Simulation summary

Compound & Space group & Functional & Remark & Highest phonon wavenumber at q = 0 (without LO–TO splitting) [cm^-1] & experiment \\
\hline
Ti2InC MAX phase & - & vdW-DF3-opt2 & without LO-TO splitting & 638 & - \\
monoclinic KPb2Cl5 & #14 & BLYP & without LO-TO splitting & 209 & - \\
zinc-blende HgSe & #216 & vdW-DF2 & without LO-TO splitting & 96 & highest zone-centre phonon 133 cm⁻¹ (90 K, Raman scattering) \\
wurtzite CdS & #186 & SCAN & without LO-TO splitting & 293 & CdS (F-43m): highest zone-centre phonon 246 cm⁻¹ (film, 4.1 nm, 100 K, in situ resonant Raman) \\
Ti3AlC2 MAX phase & - & PET-OMat, harmonic, on a structure that the potential relaxed and DFT didn't & without LO-TO splitting & 655 & highest zone-centre phonon 663.2 cm⁻¹ (Raman scattering) \\
rock-salt MgO & - & rVV10 & without LO-TO splitting & 369 & highest zone-centre phonon 401 cm⁻¹ (rocksalt, powder, IR absorption) \\
sanmartinite (ZnWO4) & - & PBE+D3 & without LO-TO splitting & 873 & highest zone-centre phonon 906.9 cm⁻¹ (wolframite, 298 K, highest Raman-active mode, Ag; infrared modes not listed, Raman spectroscopy) \\
α-CsCl & #221 & DFT-r2SCAN & without LO-TO splitting & 95 & CsCl (Pm-3m): highest zone-centre phonon 101 cm⁻¹ (film, far-infrared transmission) \\
rhombohedral Nb3Br8 & #166 & DFT (LDA) & without LO-TO splitting & 318 & highest zone-centre phonon 310 cm⁻¹ (300 K, polarized Raman scattering) \\
tetragonal WOCl4 & #79 & LAK & without LO-TO splitting & 880 & - \\
Ba2YCu3O7 & Pmmm & r2SCAN+D4 & without LO-TO splitting & 584 & - \\
FePS3 & C2/m & vdW-DF2 & without LO-TO splitting & 501 & highest zone-centre phonon 580 cm⁻¹ (at room temperature, by Raman scattering, on a single crystal) \\
AgGaTe2 & I-42d & AM05 & without LO-TO splitting & 198 & - \\
gamma-CuBr & F-43m & SCAN & without LO-TO splitting & 126 & highest zone-centre phonon 138 cm⁻¹ (single crystal, 80 K, Raman) \\
chalcostibite CuSbS2 & - & r2SCAN+rVV10, harmonic & without LO-TO splitting & 347 & CuSbS2 (chalcostibite, Pnma): highest zone-centre phonon 335 cm⁻¹ (film, Raman) \\
ZnGa2O4 spinel & - & r2SCAN+rVV10 & without LO-TO splitting & 716 & highest zone-centre phonon 714 cm⁻¹ (Raman) \\
perovskite KMgF3 & - & vdW-DF2 & without LO-TO splitting & 441 & highest zone-centre phonon 456.7 cm⁻¹ (single crystal, infrared reflectivity at room temperature) \\
cubic CoO & #225 & PBE0 & without LO-TO splitting & 345 & highest zone-centre phonon 335.7 cm⁻¹ (rocksalt, paramagnetic, single crystal, 295 K, infrared reflectivity) \\
scheelite-type BaMoO4 & I41/a & r2SCAN+D3 & without LO-TO splitting & 910 & highest zone-centre phonon 892 cm⁻¹ (spontaneous Raman) \\
zinc-blende HgTe & - & vdW-DF3-opt2 & without LO-TO splitting & 104 & HgTe (zinc blende, F-43m): highest zone-centre phonon 116 cm⁻¹ (film, 1.5 K, resonant Raman scattering) \\
cubic KF & #225 & r2SCAN+rVV10 & without LO-TO splitting & 204 & highest zone-centre phonon 185.8 cm⁻¹ \\
Al2W3O12 & Pbcn & r2SCAN+D3 & D3 may have made this false; without LO-TO splitting & 1063 & - \\
monoclinic Li3NiCoMnO6 & #5 & MS2 & without LO-TO splitting & 614 & - \\
zinc-blende InSb & F-43m & r2SCAN0 & without LO-TO splitting & 183 & highest zone-centre phonon 179.5 cm⁻¹ (300 K, THz-TDS and far-FTIR reflectivity) \\